Calculated properties

CrNbS4 (Cmmm), +2% axial strain in the [001] direction | PET-OMat-S (machine-learned potential) | volume 19.4 Å³/atom
AuBr (P42/ncm), +1.6% biaxial strain in the (001) plane | PBE+D3(BJ) | strain normal to the (001) plane -2.081 %
NbPO5 (P4/nmm) | GGA-PBEsol | hole mass (harmonic mean over directions) 2.132 m_e
AlN (P-6m2), at 3 GPa | GGA-PBE | volume 8.9 Å³/atom [experiment: AlN (P63mc) at ambient pressure: volume = 10.43 Å³/atom (diffraction)]
NiZnN2Cl2 (Amm2) | rev-vdW-DF2 | formation energy 0.18 eV/atom
Y3GaN4 (R-3m) | GGA-PBE | formation energy -1.20 eV/atom
TiSn3S8 (R-3m), +2% axial strain in the [1-100] direction | SevenNet-l3i5 (machine-learned potential) | energy relative to the unstrained cell 1.473 meV/atom | uniaxial stress, positive in tension 0.997 GPa
rutile-type SiO2 | BLYP+D4 | calculated band gap 5.46 eV [experiment: optical gap = 8.75 eV (single crystal, 290 K, optical absorption threshold)]
BaAl2ZrO6 (P4/mmm) | MACE-MPA-0 (machine-learned potential) | elastic constant C44 125.8 GPa | Poisson's ratio (Hill average) 0.241 | longitudinal speed of sound in a polycrystal 7.459 km/s | transverse speed of sound in a polycrystal 4.355 km/s | elastic Debye temperature 649.1 K
FePt3 (P4/mmm), at p = 4.5 GPa | RPBE | calculated band gap 0.00 eV
AgInSn (Imm2) | GGA-PBE | density of states within about 0.2 eV of the Fermi level 0.392 states/eV per atom | mean Fermi velocity 11.02 10⁵ m/s
InAlAsSb (Pmm2) | GGA-PBEsol (remark: without LO-TO splitting) | highest zone-center phonon 323 cm-1
Ti2PdNiSi4 (Pm), shear strain of +6.75% between the [010] and [001] directions | GGA-PBEsol | mean distance to the nearest neighbour 2.343 Å | shortest distance from Si to its first shell of neighbours 2.267 Å | longest distance from Si to its first shell of neighbours 3.037 Å
Cu2CrO4 (C2/c) | vdW-DF-cx | density of states within about 0.4 eV of the Fermi level 0.723 states/eV per atom
wurtzite GaP, -0.5% (0001) biaxial strain | HSE06@PBE | calculated band gap 2.12 eV [experiment: GaP (wurtzite, P63mc): band gap = 2.13 eV (nanostructure, 4 K)]
MgZnS2 (Cm), +1.2% (001) biaxial strain | r²SCAN | energy relative to the unstrained cell 2.235 meV/atom | mean in-plane stress, positive in tension 1.458 GPa
zinc blende GaSb (F-43m) | GGA-PBEsol | Vickers hardness (empirical estimate) 4.699 GPa | longitudinal speed of sound in a polycrystal 4.090 km/s | transverse speed of sound in a polycrystal 2.364 km/s | elastic Debye temperature 255.6 K [experiment: microindentation hardness = 4.48 GPa, longitudinal speed of sound = 4.3 km/s, transverse speed of sound = 2.52 km/s, Debye temperature = 266 K (zincblende, 300 K)]
Sn3Bi2 (Pn-3m), constrained to the Hg3Bi2 lattice | GGA-PBE (remark: doubtful) | density of states within about 0.2 eV of the Fermi level 0.321 states/eV per atom
Sn2GeSiO8 (Cmm2), +1.5% (010) biaxial strain | GGA-PBE | lowest optical phonon at the zone centre (negative if imaginary) 139.9 cm⁻¹
ZrPI, atomically thin sheet, biaxial strain ε∥ = +3% | r²SCAN | lowest optical phonon at the zone centre (negative if imaginary) 79.22 cm⁻¹
alpha-LiH2N (I-4), at 2 GPa | HSE06@PBE | calculated smallest direct gap 5.301 eV
TiNbC2 (P63mc) | LDA | volume 12.2 Å³/atom
In2GaAlO6 (P-6m2), -1.6% axial strain in the [0001] direction | PBEsol+D3(BJ) | electron effective mass 0.21 m_e
Li2CoSn (P-3m1) | GGA-PBE | lattice constant a 4.284 Å | lattice constant c 16.73 Å
Ga3P2As (I-4m2), constrained to the In3P2As lattice | PET-OMAD-S (machine-learned potential) | shear modulus (Hill average) 32.80 GPa | Young's modulus (Hill average) 67.17 GPa | elastic constant C11 68.78 GPa | elastic constant C12 -2.62 GPa | elastic constant C13 4.68 GPa | elastic constant C33 60.62 GPa
SnSiGe2 (P3m1) | PET-OMat-S (machine-learned potential) | volume 25.8 Å³/atom
6H-SiC, +1.5% axial strain in the [0001] direction | GGA-PBEsol | hole mass (harmonic mean over directions) 0.696 m_e [experiment: unstrained SiC (6H, P63mc): hole mass = 1 m_e (single overall value)]
Sr2HfNbO6 (P4/mmm), +2.25% uniaxial strain along [001] | GGA-PBE | mean transverse strain -0.422 %
TiPBr (P3m1) | PBE+D3(BJ) | volume 20.7 Å³/atom
MnFe2Ni (C2/m), +1% (001) biaxial strain | GGA-PBEsol (remark: doubtful) | density of states within about 0.2 eV of the Fermi level 1.492 states/eV per atom | mean Fermi velocity 2.377 10⁵ m/s | spin polarisation near the Fermi level -11.96 % | largest spin moment on one atom 1.574 μB | energy relative to the unstrained cell 1.711 meV/atom | mean in-plane stress, positive in tension 2.755 GPa
Co4HfZrSi4 (P4/mmm), +2.4% axial strain in the [110] direction | r²SCAN | lattice constant a 3.748 Å | lattice constant c 9.493 Å | density 7.697 g/cm³ | mean distance to the nearest neighbour 2.353 Å | shortest distance from Hf to its first shell of neighbours 2.860 Å | longest distance from Hf to its first shell of neighbours 3.008 Å
rhombohedral perovskite BiAlO3 | LDA | volume 10.8 Å³/atom